{"compound": "Pca2₁ Hf0.5Zr0.5O2 with an uncompensated oxygen-vacancy concentration of 1.56% of the O sublattice", "system": "(001) epitaxial film, 0% biaxial strain, alloy modeled by one Hf16Zr16O63 SQS", "method": "DFT-LDA", "remark": "not checked against measurements", "lattice constant a [Å]": 5.197, "unit-cell parameter b [Å]": 4.997, "c-axis lattice parameter [Å]": 5.004}
{"compound": "bcc Cs", "method": "r2SCAN meta-GGA", "a [Å]": 6.271, "observed": "a = 6.141 Å (bcc)"}
{"compound": "rutile polymorph of TiO2", "system": "(001) film with in-plane lattice parameters fixed to those of MoO2, I-4 symmetry, ideal rutile axes ordered a ≤ b", "method": "r2SCAN+rVV10", "remark": "not checked against measurements", "a [Å]": 4.848, "b lattice parameter [Å]": 4.848, "c-axis lattice constant [Å]": 2.883, "volume per formula unit [Å3]": 33.88}
{"compound": "Ca-Zr co-doped wurtzite AlN with 8.33% Ca and 8.33% Zr on the cation sites", "system": "(0001) epitaxial film, -1% biaxial strain, alloy modeled by one Al40Ca4Zr4N48 SQS", "method": "r2SCAN+rVV10", "remark": "not checked against measurements", "lattice constant a [Å]": 3.174, "c-axis lattice parameter [Å]": 5.088}
{"compound": "SrTiO3 (perovskite, 8 f.u.) with 1 Mg-for-Ti and 2 Ta-for-Ti substitutions", "system": "stress-free P1 cell, most stable ordering found, pseudocubic frame with a ≤ b ≤ c", "method": "DFT (PBEsol)", "remark": "not checked against measurements; its symmetry isn't settled", "a [Å]": 3.908, "b lattice parameter [Å]": 3.909, "c-axis lattice constant [Å]": 3.964, "volume per formula unit [Å3]": 60.56, "mean metal–anion–metal bridging angle between octahedra [°]": 169.4}
{"compound": "polar orthorhombic ZrO2 (space group Pca2_1) with 12.5% of the cations replaced by Y and 6.25% by W", "system": "σ = 0, single SQS configuration, Zr26Y4W2O64", "method": "r2SCAN meta-GGA", "remark": "not checked against measurements", "lattice constant a [Å]": 5.321, "unit-cell parameter b [Å]": 5.102, "c-axis lattice parameter [Å]": 5.124}
{"compound": "superlattice of alternating (111) layers of perovskite SrTiO3 and SrSnO3", "system": "2 and 2 cation planes in turn, stress-free, space group Pc, pseudocubic axes a ≤ b ≤ c", "method": "DFT (PBEsol)", "remark": "not checked against measurements", "a [Å]": 3.959, "b lattice parameter [Å]": 3.971, "c-axis lattice constant [Å]": 3.971, "volume per formula unit [Å3]": 62.41, "mean metal–anion–metal bridging angle between octahedra [°]": 162.5, "max(abs(α − 90°), abs(β − 90°), abs(γ − 90°)) [°]": 0.3}
{"compound": "Al0.83Sc0.17N, layered hexagonal, buckling suppressed by constraint, Ga dopant on 50% of cation sites", "system": "σ = 0, single SQS configuration, Ga24Al16Sc8N48", "method": "DFT (PBEsol)", "lattice constant a [Å]": 3.378, "c-axis lattice parameter [Å]": 4.443}
{"compound": "AlN, layered hexagonal, buckling suppressed by constraint, Lu dopant on 8.33% of cation sites", "system": "Al44Lu4N48 SQS supercell, one configuration, coherent with wurtzite (0001) at -1% biaxial strain", "method": "r2SCAN+rVV10", "remark": "not checked against measurements", "lattice constant a [Å]": 3.125, "c-axis lattice parameter [Å]": 4.535}
{"compound": "rock salt Al0.75Sc0.25N with In on 2.08% of the cation sites", "system": "stress-free, one quasi-random Al35Sc12InN48 cell", "method": "DFT (PBEsol)", "remark": "not checked against measurements", "lattice constant a [Å]": 4.187}
{"compound": "GaN, layered hexagonal, buckling suppressed by constraint, Gd dopant on 33.3% of cation sites", "system": "σ = 0, single SQS configuration, Ga32Gd16N48", "method": "DFT (PBEsol)", "remark": "not checked against measurements", "lattice constant a [Å]": 3.557, "c-axis lattice parameter [Å]": 4.858}
{"compound": "wurtzite-type ZnO with magnesium substituted on 66.7% of the cation sites", "system": "(0001) epitaxial film, -2% biaxial strain, alloy modeled by one Mg32Zn16O48 SQS", "method": "r2SCAN+rVV10", "remark": "not checked against measurements", "lattice constant a [Å]": 3.192, "c-axis lattice parameter [Å]": 5.218}
{"compound": "Sr-deficient SrTiO3 perovskite (1 Sr vacancy and 2 H on interstitial sites per 4 f.u.)", "system": "lowest-energy config. found, stress = 0, SG Cm, pseudocubic a ≤ b ≤ c", "method": "DFT (PBEsol)", "remark": "not checked against measurements", "a [Å]": 3.870, "b lattice parameter [Å]": 3.872, "c-axis lattice constant [Å]": 3.948, "volume per formula unit [Å3]": 59.16, "mean metal–anion–metal bridging angle between octahedra [°]": 161.6, "max(abs(α − 90°), abs(β − 90°), abs(γ − 90°)) [°]": 0.1}
{"compound": "zinc-blende-type GaN alloyed with Gd at a cation fraction of 8.33%", "system": "σ = 0, single SQS configuration, Ga44Gd4N48", "method": "DFT-LDA", "remark": "not checked against measurements", "lattice constant a [Å]": 4.521}
{"compound": "Hf0.5Zr0.5O2:Ce (Pca2₁, Ce on 6.25% of cation sites)", "system": "(111) epitaxial film, 0% biaxial strain, alloy modeled by one Hf15Zr15Ce2O64 SQS", "method": "r2SCAN meta-GGA", "remark": "not checked against measurements", "lattice constant a [Å]": 5.281, "unit-cell parameter b [Å]": 5.084, "c-axis lattice parameter [Å]": 5.110}
{"compound": "a (111) superlattice of perovskite SrTiO3 and SrHfO3", "system": "3 and 1 cation planes in turn, stress-free, space group P-1, pseudocubic axes a ≤ b ≤ c", "method": "DFT (PBEsol)", "remark": "not checked against measurements", "a [Å]": 3.922, "b lattice parameter [Å]": 3.928, "c-axis lattice constant [Å]": 3.962, "volume per formula unit [Å3]": 61.05, "mean metal–anion–metal bridging angle between octahedra [°]": 167.2, "max(abs(α − 90°), abs(β − 90°), abs(γ − 90°)) [°]": 0.2}
{"compound": "KNbO3 in its perovskite form", "system": "biaxially strained (001) film, ε = +2%, Amm2 structure, pseudocubic axes a_pc ≤ b_pc", "method": "r2SCAN+rVV10", "remark": "not checked against measurements", "a [Å]": 4.087, "b lattice parameter [Å]": 4.087, "c-axis lattice constant [Å]": 3.934, "volume per formula unit [Å3]": 65.72, "mean metal–anion–metal bridging angle between octahedra [°]": 170.1}
{"compound": "polar o-phase Hf0.5Zr0.5O2 (Pca2_1) doped with La on 6.25% of cation sites, with 1.56% of the O sites vacant for charge compensation and a further 1.56% vacant uncompensated", "system": "σ = 0, single SQS configuration, Hf15Zr15La2O62", "method": "r2SCAN+rVV10", "remark": "not checked against measurements", "lattice constant a [Å]": 5.276, "unit-cell parameter b [Å]": 5.058, "c-axis lattice parameter [Å]": 5.101}
{"compound": "Co-Al compound CoAl", "space_group": "Pm-3m", "method": "r2SCAN meta-GGA", "a [Å]": 2.820, "observed": "a = 2.86 Å"}
{"compound": "anatase phase of TiO2", "system": "(001) film clamped to the lattice of LaNiO3, space group I41/amd, the ideal anatase cell's axes a ≤ b", "method": "r2SCAN+rVV10", "remark": "not checked against measurements", "a [Å]": 3.806, "b lattice parameter [Å]": 3.806, "c-axis lattice constant [Å]": 9.418, "volume per formula unit [Å3]": 34.10}
{"compound": "zinc-blende-type Al0.83Sc0.17N alloyed with Gd at a cation fraction of 12.5%", "system": "σ = 0, single SQS configuration, Al34Sc8Gd6N48", "method": "DFT-LDA", "remark": "not checked against measurements", "lattice constant a [Å]": 4.529}
{"compound": "Zn-Hf co-doped wurtzite GaN with 16.7% Zn and 16.7% Hf on the cation sites", "system": "(0001) epitaxial film, -2% biaxial strain, alloy modeled by one Ga32Zn8Hf8N48 SQS", "method": "r2SCAN meta-GGA", "remark": "not checked against measurements", "lattice constant a [Å]": 3.200, "c-axis lattice parameter [Å]": 5.312}
{"compound": "layered hexagonal (held flat) ZnO with Li on 4.17% of the cation sites and Ga on 4.17% of the cation sites", "system": "stress-free, one quasi-random Zn44Li2Ga2O48 cell", "method": "DFT (PBEsol)", "remark": "not checked against measurements", "lattice constant a [Å]": 3.405, "c-axis lattice parameter [Å]": 4.470}
{"compound": "211 MAX phase Ti2AlC", "method": "DFT (PBEsol)", "a [Å]": 3.0374, "c-axis lattice parameter [Å]": 13.6355, "observed": "a = 3.04 Å (Cr2AlC type)"}
{"compound": "GaN, layered hexagonal, buckling suppressed by constraint, Sc dopant on 33.3% of cation sites", "system": "Ga32Sc16N48 SQS supercell, one configuration, coherent with wurtzite (0001) at -1% biaxial strain", "method": "r2SCAN meta-GGA", "remark": "not checked against measurements", "lattice constant a [Å]": 3.271, "c-axis lattice parameter [Å]": 4.979}
{"compound": "calcium ruthenium arsenide (CaRu2As2)", "space_group": "I4/mmm", "method": "r2SCAN meta-GGA", "a [Å]": 4.179, "c-axis lattice parameter [Å]": 10.365}
{"compound": "AlN, layered hexagonal, buckling suppressed by constraint, B dopant on 4.17% of cation sites", "system": "Al46B2N48 SQS supercell, one configuration, coherent with wurtzite (0001) at +2% biaxial strain", "method": "DFT-LDA", "remark": "not checked against measurements", "lattice constant a [Å]": 3.128, "c-axis lattice parameter [Å]": 4.317}
{"compound": "wurtzite-type AlN containing O at 6.25% of anion sites and charge-balancing cation vacancies at 2.08% of cation sites", "system": "Al47N45O3 supercell, cell shape and volume relaxed to zero stress", "method": "DFT (PBEsol)", "remark": "not checked against measurements", "lattice constant a [Å]": 3.114, "c-axis lattice parameter [Å]": 4.972}
{"compound": "halite-type ZnO with beryllium replacing 16.7% of the host cations", "system": "σ = 0, single SQS configuration, Zn40Be8O48", "method": "DFT (PBEsol)", "remark": "not checked against measurements", "lattice constant a [Å]": 4.252}
{"compound": "wurtzite AlN with Zn on 4.17% of the cation sites and Ge on 4.17% of the cation sites", "system": "stress-free, one quasi-random Al44Zn2Ge2N48 cell", "method": "r2SCAN+rVV10", "remark": "not checked against measurements", "lattice constant a [Å]": 3.109, "c-axis lattice parameter [Å]": 4.994}
{"compound": "GaN, layered hexagonal, buckling suppressed by constraint, cation-site dopants Ca (4.17%) and Hf (4.17%)", "system": "σ = 0, single SQS configuration, Ga44Ca2Hf2N48", "method": "DFT-LDA", "remark": "not checked against measurements", "lattice constant a [Å]": 3.327, "c-axis lattice parameter [Å]": 4.643}
{"compound": "CaTiO3 in its perovskite form", "system": "(001) film at +2% biaxial strain, space group Pmn21, pseudocubic axes a ≤ b", "method": "DFT-LDA", "remark": "not checked against measurements", "a [Å]": 3.842, "b lattice parameter [Å]": 3.842, "c-axis lattice constant [Å]": 3.715, "volume per formula unit [Å3]": 54.85, "mean metal–anion–metal bridging angle between octahedra [°]": 153.3}